Simulation summary

Nb3O8Se (C2/m) by HISS -> computed energy gap 0.00 eV
wurtzite BeO (P63mc) by PBEsol -> computed energy gap 7.47 eV; vs measured: band gap 10.6 eV (wurtzite)